Simulation summary

crystal; symmetry; case; experiment; theory; remark; result
cubic perovskite barium iridium trioxide; -; -; a = 4.101 Å (diffraction); r2SCAN0; -; unit-cell parameter a 4.001 Å
gamma-caesium lead triiodide; Pnma, No. 62; on the r2SCAN+rVV10 structure; -; r2SCANh; -; calculated minimum direct band gap 2.50 eV
Ba3 Er2 P4 S16; Pbcn, No. 60; -; -; optB86b-vdW; 4f levels left out; calculated minimum direct band gap 2.27 eV
Al2 Co3 O12 Si3; Ia-3d, No. 230; -; -; PBE+U; -; compression modulus 162 GPa
chalcopyrite silver gallium disulfide; -; -; -; revPBE; the highest polar mode's; ωTO(Γ) 324 cm⁻¹
In1 P2 Se6 Tl1; P-1, No. 2; on the r2SCAN+rVV10 structure; -; evGW0; -; calculated minimum direct band gap 2.71 eV
triclinic cupric tungstate; P-1, No. 2; -; formation enthalpy = -1105 kJ/mol (298 K); r2SCAN+rVV10, corrected for spin-orbit coupling; -; formation enthalpy -1.82 eV/atom
Mg3Al2Si3O12; Ia-3d; -; -; revPBE+D3; the highest polar mode's; ωTO(Γ) 955 cm⁻¹
diiridium trisulfide; Pbcn, No. 60; -; -; OFR2; -; mean atomic volume 15.7 A^3/atom
B11 Li6 O22 Rb5; C2, No. 5; on the r2SCAN structure; -; G0W0@PBE; -; calculated minimum direct band gap 7.67 eV
barite-type barium chromate(VI); -; -; -; r2SCAN0; -; "C33 111 GPa; C44 2.8 GPa; C66 19.5 GPa"
hexagonal tungsten monocarbide; -; -; volume = 10.38 Å³/atom (diffraction); optB88-vdW; -; mean atomic volume 10.6 A^3/atom